DFT results

According to PBEsol+SOC, alpha-Sn [Fd-3m] has a density of states within about 0.2 eV of the Fermi level of 0.072 states/eV per atom.
At the r2SCAN+rVV10 level, CuSn3O4 [No. 99] (+3% isotropic strain within the (001) plane) shows a lattice constant a of 3.917 Å, a lattice constant c of 8.720 Å, a density of 6.004 g/cm³, a mean distance to the nearest neighbour of 2.148 Å, a shortest distance from Cu to its first shell of neighbours of 1.979 Å and a longest distance from Cu to its first shell of neighbours of 1.979 Å.
According to AM05, Cd2ZnS3 [No. 119] (+1.5% isotropic strain within the (001) plane) has a volume of 23.6 Å³ per atom.
At the LDA level, Ti2N2ClBr [Pmm2] shows a volume of 16.5 Å³ per atom.
According to LDA, TaGeC2 [P63mc] has a bulk modulus of 188 GPa.
According to PBEsol, Ba2VNbO6 [No. 123] (remark: doubtful) has a largest spin moment on one atom of 1.362 μB.
At the PBE level, PtCoSi [No. 216] shows a density of states within about 0.2 eV of the Fermi level of 0.520 states/eV per atom, a mean Fermi velocity of 5.574 10⁵ m/s, a shear modulus (Hill average) of 72.84 GPa, a Young's modulus (Hill average) of 194.9 GPa, an elastic constant C11 of 344.3 GPa and an elastic constant C12 of 128.5 GPa.
At the SevenNet-l3i5 (machine-learned potential) level, wolfram (W) (-0.5% isotropic strain within the (110) plane) shows a volume of 16.2 Å³ per atom. As measured, unstrained W (Im-3m) has a volume of 15.85 Å³/atom (298 K, diffraction).